Calculated properties

Compound  Space group  experimental value  Functional  Length of lattice vector a [angstrom]  Cell parameter along the b axis [angstrom]  c lattice constant [angstrom]  ρ [g/cm^3]  Average nearest-neighbour interatomic distance [angstrom]
CoVSi  Pnma  a = 5.941 Å (powder, Guinier X-ray diffraction, on the paper's own axes)  DFT (PBEsol)  5.906  3.533  6.770  6.487  2.317